{"compound": "EuKNaO5Ta", "space_group": "#129", "method": "r2SCAN and HSE06", "highest longitudinal-optic (LO) polar mode frequency [cm^-1]": 849}
{"compound": "NbPt2Sn2Y", "space_group": "#31", "method": "r²SCAN", "remark": "signs depend on the cell's orientation", "piezoelectric coefficient e15 [C/m2]": 0.02, "piezoelectric coefficient e24 [C/m2]": 0.16, "piezoelectric coefficient e31 [C/m2]": -0.03, "piezoelectric coefficient e32 [C/m2]": 0.10, "piezoelectric coefficient e33 [C/m2]": 0.11}
{"compound": "monoclinic La2O7Ti2", "method": "r²SCAN", "longitudinal piezoelectric e constant maximised over direction [C/m2]": 4.24, "maximum d_33 over all directions [pC/N]": 21.7, "largest shear piezoelectric strain coefficient [pC/N]": 21.3, "magnitude of the hydrostatic piezoelectric coefficient d_h [pC/N]": 12.3, "maximum longitudinal piezoelectric voltage coefficient g_33* [mV m/N]": 39.7, "max. thickness-mode k² [%]": 14.3}
{"compound": "Cs2HgO2", "space_group": "#139", "system": "holes", "method": "r2SCAN + spin-orbit coupling", "S at carrier concentration 1e+18 cm⁻³ and T = 900 K [uV/K]": 829, "S at carrier concentration 1e+19 cm⁻³ and T = 900 K [uV/K]": 631, "S at carrier concentration 1e+20 cm⁻³ and T = 900 K [uV/K]": 432, "S at carrier concentration 1e+21 cm⁻³ and T = 900 K [uV/K]": 235}
{"compound": "cubic AlLaO3", "space_group": "#221", "method": "HSE", "high-frequency dielectric constant ε_∞": 4.22, "index of refraction (n)": 2.05, "birefringence": 0.000, "optical reflectivity at photon energies below E_g": 0.119, "high-frequency polarizability α_∞ [Å³ per formula unit]": 6.71, "measured": "AlLaO3 (R-3c): refractive index 2 (at 1240 nm, spectroscopic ellipsometry); AlLaO3 (perovskite, R-3c): electronic permittivity 4.51 (single crystal, FTIR reflectivity with factorized TO-LO fit)"}
{"compound": "Cl18Nb6Rb2V", "space_group": "#148", "method": "r2SCAN+U", "rms thermal displacement of Rb atoms parallel to c at 298 K [Å]": 0.151, "u_rms of Rb perpendicular to c at 298 K [Å]": 0.172, "rms thermal displacement of Nb atoms parallel to c at 298 K [Å]": 0.083, "u_rms of Nb perpendicular to c at 298 K [Å]": 0.085, "rms thermal displacement of V atoms parallel to c at 298 K [Å]": 0.094, "u_rms of V perpendicular to c at 298 K [Å]": 0.096}
{"compound": "Ba2BiO6Ru", "space_group": "#225", "method": "r²SCAN", "remark": "has imaginary modes; without LO-TO splitting", "top zone-centre optical mode [cm^-1]": 707}
{"compound": "GePtSe3", "space_group": "#12", "method": "HSE06 + spin-orbit coupling", "900 K thermoelectric power (TEP) without doping [uV/K]": -341}
{"compound": "LiNbO3-type MgO3Ti", "system": "at 300 K", "method": "r²SCAN", "median mean free path of heat-carrying phonons [nm]": 31, "v_median of heat-carrying phonons [km/s]": 4.8, "median relaxation time of heat-carrying phonons [ps]": 5.8}
{"compound": "tetragonal spinel Cr2FeO4", "method": "r2SCAN+U and HSE06", "high-frequency dielectric constant ε_∞": 4.87, "ionic contribution to the dielectric constant": 10.2, "index of refraction (n)": 2.21, "birefringence": 0.145, "optical reflectivity at photon energies below E_g": 0.142, "high-frequency polarizability α_∞ [Å³ per formula unit]": 9.96, "measured": "Cr2FeO4 (chromite, Fd-3m): refractive index 2.07 (at 589 nm)"}
{"compound": "SiTe", "space_group": "#8", "method": "r2SCAN and r2SCAN+rVV10", "remark": "signs depend on the cell's orientation", "r33^ion [pm/V]": 18.5, "r31^ion [pm/V]": -7.41, "r53^ion [pm/V]": -7.93, "r13^ion [pm/V]": 9.50, "r11^ion [pm/V]": -3.43, "r51^ion [pm/V]": 2.97}
{"compound": "hexagonal antiperovskite Ba3NSb", "system": "electron transport", "method": "HSE06 + spin-orbit coupling", "S at carrier concentration 1e+18 cm⁻³ and T = 900 K [uV/K]": -626, "S at carrier concentration 1e+19 cm⁻³ and T = 900 K [uV/K]": -430, "S at carrier concentration 1e+20 cm⁻³ and T = 900 K [uV/K]": -245, "S at carrier concentration 1e+21 cm⁻³ and T = 900 K [uV/K]": -122}
{"compound": "Ag2BaF2Se2Sr", "space_group": "#99", "system": "at 300 K", "method": "r²SCAN", "median heat-carrier speed in the most thermally conductive direction [km/s]": 1.3, "median phonon scattering time for heat-carrying modes in the direction of best heat conduction [ps]": 1.8}
{"compound": "BiInTe3", "space_group": "#11", "system": "electron transport", "method": "r2SCAN + spin-orbit coupling", "remark": "The undoped crystal's own electrons and holes change the coefficient by 10 μV/K or more up to 10¹⁸ per cm³ at 300 K, up to 10¹⁹ at 600 K and up to 10²⁰ at 900 K, and the second set's often at heavier doping and lower temperature too. Those values hang on the gap, and on giving electrons and holes the same relaxation time. r2SCAN usually makes a gap too narrow. HSE06 gives these bands a gap of 0.24 eV", "S at carrier concentration 1e+18 cm⁻³ and T = 600 K [uV/K]": -76, "S at carrier concentration 1e+19 cm⁻³ and T = 600 K [uV/K]": -110, "S at carrier concentration 1e+20 cm⁻³ and T = 600 K [uV/K]": -105}
{"compound": "Sr2MnSbO6", "space_group": "I4/m", "method": "r2SCAN+U", "remark": "without LO-TO splitting", "top zone-centre optical mode [cm^-1]": 756}
{"compound": "Al2MgO4", "space_group": "#156", "method": "r²SCAN", "first moment of the normalized magnesium partial phonon density of states [cm^-1]": 381, "first moment of the normalized aluminum partial phonon density of states [cm^-1]": 431, "first moment of the normalized oxygen partial phonon density of states [cm^-1]": 518}
{"compound": "Ag3Bi3S8Ti", "space_group": "#166", "system": "holes", "method": "r2SCAN + spin-orbit coupling", "remark": "The undoped crystal's own electrons and holes change the coefficient by 10 μV/K or more up to 10¹⁸ per cm³ at 600 K and up to 10¹⁹ at 900 K, and the second set's often at heavier doping and lower temperature too. Those values hang on the gap, and on giving electrons and holes the same relaxation time. r2SCAN usually makes a gap too narrow. HSE06 gives these bands a gap of 0.89 eV", "S at carrier concentration 1e+18 cm⁻³ and T = 600 K [uV/K]": 422, "S at carrier concentration 1e+19 cm⁻³ and T = 600 K [uV/K]": 353, "S at carrier concentration 1e+20 cm⁻³ and T = 600 K [uV/K]": 180, "S at carrier concentration 1e+21 cm⁻³ and T = 600 K [uV/K]": 63}
{"compound": "CuGePS", "space_group": "R3m", "method": "r²SCAN", "⟨ω_ph⟩ [cm^-1]": 230, "θ_D (from mean phonon frequency) [K]": 441, "max. phononic bandgap width [cm^-1]": 28, "ZPE [meV atom⁻¹]": 42.8, "constant-volume specific heat capacity at 298 K [J/(g K)]": 0.444}
{"compound": "GeScZn", "space_group": "#194", "method": "r²SCAN", "plasma frequency along the a axis [eV]": 2.7, "c-axis plasma frequency [eV]": 1.9}
{"compound": "AlMg2O6Sb", "space_group": "#146", "method": "r²SCAN", "remark": "signs depend on the cell's orientation", "piezoelectric coefficient d11 [pC/N]": -0.2, "piezoelectric coefficient d14 [pC/N]": 0.4, "piezoelectric coefficient d15 [pC/N]": 2.4, "piezoelectric coefficient d22 [pC/N]": 0.6, "piezoelectric coefficient d31 [pC/N]": -0.8, "piezoelectric coefficient d33 [pC/N]": 2.5}
{"compound": "ReTeS", "space_group": "F-43m", "system": "at 300 K", "method": "r²SCAN", "phonon frequency at 50% of cumulative κ_lat (grain size 100 nm) [cm^-1]": 60, "phonon frequency at 90% of cumulative κ_lat (grain size 100 nm) [cm^-1]": 116}
{"compound": "Ge3O12Sb4", "space_group": "#220", "method": "r²SCAN", "static dielectric constant": 10.8}
{"compound": "PSY", "space_group": "#62", "system": "holes", "method": "HSE06 + spin-orbit coupling", "(S²σ/τ)_max at T = 300 K [×10¹⁰ W/(m K² s)]": 9.9, "(S²σ/τ)_max at T = 600 K [×10¹⁰ W/(m K² s)]": 22, "(S²σ/τ)_max at T = 900 K [×10¹⁰ W/(m K² s)]": 32}
{"compound": "Mg2Te3O8", "space_group": "C2/c", "system": "at 300 K", "method": "r²SCAN", "median mean free path of heat-carrying phonons [nm]": 30, "v_median of heat-carrying phonons [km/s]": 2.3, "median relaxation time of heat-carrying phonons [ps]": 12}
{"compound": "MoO3", "space_group": "Pna21", "system": "holes", "method": "HSE06 + spin-orbit coupling", "S at carrier concentration 1e+18 cm⁻³ and T = 900 K [uV/K]": 873, "S at carrier concentration 1e+19 cm⁻³ and T = 900 K [uV/K]": 675, "S at carrier concentration 1e+20 cm⁻³ and T = 900 K [uV/K]": 476, "S at carrier concentration 1e+21 cm⁻³ and T = 900 K [uV/K]": 277}
{"compound": "Ag2SiS3", "space_group": "Cmc21", "system": "holes", "method": "r2SCAN + spin-orbit coupling", "S at carrier concentration 1e+18 cm⁻³ and T = 300 K [uV/K]": 554, "S at carrier concentration 1e+19 cm⁻³ and T = 300 K [uV/K]": 356, "S at carrier concentration 1e+20 cm⁻³ and T = 300 K [uV/K]": 165, "S at carrier concentration 1e+21 cm⁻³ and T = 300 K [uV/K]": 43}
{"compound": "chalcopyrite AgGaSe2", "space_group": "#122", "method": "r2SCAN+rVV10 and r2SCAN", "frequency of the strongest IR mode [cm^-1]": 242, "highest infrared intensity among the vibrational modes [km/mol]": 354, "total intensity of the IR-active modes [km/mol]": 657, "highest longitudinal-optic (LO) polar mode frequency [cm^-1]": 268}
{"compound": "Li3AlSiO5", "space_group": "Pna21", "method": "r²SCAN", "frequency of the strongest IR mode [cm^-1]": 833, "highest infrared intensity among the vibrational modes [km/mol]": 609, "total intensity of the IR-active modes [km/mol]": 5746, "highest longitudinal-optic (LO) polar mode frequency [cm^-1]": 1096}
{"compound": "Ruddlesden–Popper Cl2Cs2I2Sn", "system": "electron transport", "method": "r2SCAN + spin-orbit coupling", "S at carrier concentration 1e+18 cm⁻³ and T = 300 K [uV/K]": -431, "S at carrier concentration 1e+19 cm⁻³ and T = 300 K [uV/K]": -234, "S at carrier concentration 1e+20 cm⁻³ and T = 300 K [uV/K]": -65, "S at carrier concentration 1e+21 cm⁻³ and T = 300 K [uV/K]": -30}
{"compound": "BaCu2GeS4", "space_group": "#152", "method": "r²SCAN", "maximum Pockels coefficient r_max [pm/V]": 0.66, "(n³r)_max [pm/V]": 12.3, "maximum electro-optic figure of merit n³r/ε (ε along the field) [pm/V]": 1.19}
{"compound": "ZnRh2Se4", "space_group": "Fd-3m", "system": "at 300 K", "method": "r²SCAN", "phonon frequency at 50% of cumulative κ_lat (grain size 100 nm) [cm^-1]": 63, "phonon frequency at 90% of cumulative κ_lat (grain size 100 nm) [cm^-1]": 154}
{"compound": "Mg2MnO4", "space_group": "#65", "system": "at 300 K", "method": "r2SCAN+U", "median heat-carrier speed in the most thermally conductive direction [km/s]": 4.1, "median phonon scattering time for heat-carrying modes in the direction of best heat conduction [ps]": 5.0}